DFT results

Within DFT-r2SCAN, orthorhombic Ti₄CN₃ in Pmmm, No. 47 is found to have an electronic DOS in a window of about ±0.4 eV centered on the Fermi energy of 0.361 states/eV per atom. Within DFT-PBE, trigonal In₂NP in P3m1, No. 156 is found to have a G_Hill of 31.48 GPa, a VRH Young's modulus of 83.05 GPa, a c11 of 115.5 GPa, a c12 of 56.75 GPa, a c13 of 47.94 GPa and a c33 of 154.8 GPa. monoclinic ordered TiS₁.₇₅Te₀.₂₅ in Pm, No. 6 ((001) biaxial strain, ε = +2%) was studied in DFT-r2SCAN (remark: doubtful), where its electronic DOS in a window of about ±0.4 eV centered on the Fermi energy equals 0.366 states/eV per atom. cubic magnesium plumbide in Fm3̄m, No. 225 was studied in AM05, where its isotropic aggregate VP equals 3.473 km s⁻¹, its S-wave velocity of the polycrystalline material equals 1.954 km s⁻¹ and its elastic Debye temperature θD equals 215.5 K. In experiments on it, the Debye temperature is 274 K. hexagonal ordered Ge₁.₅Si₀.₅C in P6₃/mmc, No. 194 was studied in SevenNet-l3i5 (machine-learned potential), where its G_Hill equals 27.21 GPa, its VRH Young's modulus equals 76.06 GPa, its c11 equals 193.8 GPa, its c12 equals 97.19 GPa, its c13 equals 76.79 GPa and its c33 equals 226.8 GPa. monoclinic Mg₄Zn₃O₇ in Cm, No. 8 was studied in rigid-ion Morse (force field), where its lowest q = 0 optical phonon frequency ν_opt (minus sign if imaginary) equals 140.4 1/cm. wurtzite zinc(II) selenide in P6₃mc, No. 186 was studied in DFT-PBEsol, where its lowest q = 0 optical phonon frequency ν_opt (minus sign if imaginary) equals 53.27 1/cm. monoclinic ZrGeSi in C2/c, No. 15 (uniaxial [001] strain of -1.2%) was studied in DFT-PBE, where its electronic DOS in a window of about ±0.2 eV centered on the Fermi energy equals 0.316 states/eV per atom. Within PET-OMat-S (machine-learned potential), SnC in Fm-3m (remark: without LO-TO splitting) is found to have a highest optical phonon frequency at Γ of 250 1/cm. NiTi2 in Fm-3m was studied in DFT-PBE, where its formation energy equals 0.04 eV/atom. As measured, NiTi2 (Fd-3m) has a formation enthalpy of -20 kcal/mol (298 K). trigonal Ga₃B₃N₄P₂ in P3m1, No. 156 was studied in DFT (LDA), where its electronic DOS in a window of about ±0.4 eV centered on the Fermi energy equals 0.239 states/eV per atom. hexagonal ordered Ni₂Si₀.₅Ge₀.₅ in P6̄m2, No. 187 was studied in DFT-PBEsol, where its volumetric mass density equals 8.431 g cm⁻³, its mean nearest-neighbour (NN) spacing equals 2.323 angstrom, its cell parameter a equals 3.920 angstrom, its c-axis lattice parameter equals 4.965 angstrom and its mean first-shell distance at the Ni site equals 2.514 angstrom. β-germanium(IV) nitride (+1.5% biaxial strain in (0001), no Poisson relaxation) was studied in DFT-PBE (remark: doubtful: it includes the strain energy of another functional's geometry), where its elastic strain energy equals -11.35 meV per atom. trigonal Mg₂CdZn₃Te₆ in P3m1, No. 156 was studied in HSE06@PBE, where its theoretical direct band gap equals 1.887 eV. Within DFT-r2SCAN, GeSiCSn in Cm (at 10 GPa) is found to have a theoretical E_gap of 0.00 eV. wurtzite magnesium selenide in P6₃mc, No. 186 was studied in GLLB-SC, where its electron effective mass m* equals 0.24 m_e. Within DFT-PBE, monoclinic ordered Hf₀.₅Ti₀.₅Si₂ in C2/m, No. 12 is found to have an electronic DOS in a window of about ±0.4 eV centered on the Fermi energy of 0.261 states/eV per atom. Within SevenNet-0 (machine-learned potential), monoclinic Hf₂SnGeO₈ in Cm, No. 8 (remark: without LO-TO splitting) is found to have a highest optical phonon frequency at Γ of 871 1/cm. Within PET-OMat-S (machine-learned potential), tetragonal Mn₃Fe₃Sn₂ in P4mm, No. 99 is found to have a G_Hill of 56.23 GPa, a VRH Young's modulus of 130.8 GPa, a c11 of 95.22 GPa, a c12 of 39.56 GPa, a c13 of 51.92 GPa and a c33 of 109.9 GPa. Within DFT-PBE, GdN in Fm-3m (-4.5% biaxial strain in the (001) plane, other dimensions held) is found to have a net magnetization of 3.49 μB per atom. When unstrained GdN (Fm-3m) is measured, the saturation moment per atom is 3.5 μB. Ir5Ge2Si3 in P4/mmm (on the lattice of Co5Ge2Si3) was studied in DFT-PBEsol, where its mean nearest-neighbour (NN) spacing equals 2.409 angstrom and its mean first-shell distance at the Ir site equals 2.563 angstrom. trigonal ordered K₀.₅Na₀.₅Cl in P3̄m1, No. 164 was studied in DFT (LDA), where its V/N equals 24.0 A^3/atom. Within rSCAN, Co7NiSi8 in R3 (+1.5% biaxial strain in the (0001) plane) is found to have an electronic DOS in a window of about ±0.4 eV centered on the Fermi energy of 0.299 states/eV per atom, an elastic strain energy of 6.386 meV per atom and an average in-plane stress (tensile positive) of 6.444 GPa. Within DFT-PBE, tetragonal Pb₂BiNbO₆ in P4/mmm, No. 123 is found to have a volumetric mass density of 8.694 g cm⁻³, a mean nearest-neighbour (NN) spacing of 2.243 angstrom, a cell parameter a of 4.271 angstrom, a c-axis lattice parameter of 8.504 angstrom and a mean distance d_avg of the 12 nearest atoms from the Pb site of 3.017 angstrom. Within DFT-PBEsol, NiSe2 in Pa-3 (+3% biaxial strain in the (111) plane) is found to have a cell parameter a of 5.903 angstrom, a volumetric mass density of 7.012 g cm⁻³, a mean nearest-neighbour (NN) spacing of 2.423 angstrom, a minimum distance from Se to its nearest neighbors of 2.408 angstrom, a distance from Se to its farthest first-shell neighbor of 2.575 angstrom and an εzz (z normal to the (111) plane) of -2.576 %. Experimentally, unstrained NiSe2 (pyrite, Pa-3) has a = 5.96 Å and a density of 6.72 g/cm³ (powder, 298 K, pycnometry). Within mBJ, tetragonal Sr₂ZrTiO₆ in P4/mmm, No. 123 is found to have a theoretical direct band gap of 3.197 eV. Within DFT-PBEsol, monoclinic SiCO₄ in P2₁, No. 4 ((001) biaxial strain, ε = +2.4%) is found to have a cell parameter a of 4.585 angstrom, a b of 4.371 angstrom, a c-axis lattice parameter of 6.146 angstrom, a volumetric mass density of 2.806 g cm⁻³, a mean nearest-neighbour (NN) spacing of 1.455 angstrom and a minimum distance from O to its nearest neighbors of 1.371 angstrom. Within GLLB-SC, orthorhombic Zn₅S₂Se₂Te in Imm2, No. 44 is found to have a theoretical direct band gap of 1.749 eV. An isolated sheet of gold monochloride (using the AuBr cell parameters) was studied in DFT-HSE06, where its theoretical direct band gap equals 3.459 eV. triclinic Ca₂CoTe₃O₉ in P1̄, No. 2 was studied in PBE+U, where its formation energy equals -2.05 eV/atom. perovskite cesium calcium fluoride (+3.38% shear, axes [110] and [001]) was studied in PBE0@PBE, where its theoretical E_gap equals 10.12 eV. Within rev-vdW-DF2, galena (PbS) in Fm-3m (remark: without LO-TO splitting) is found to have a highest optical phonon frequency at Γ of 66 1/cm. Experimentally, it has a highest zone-centre phonon of 65.04 cm⁻¹ (300 K, zone-centre TO phonon).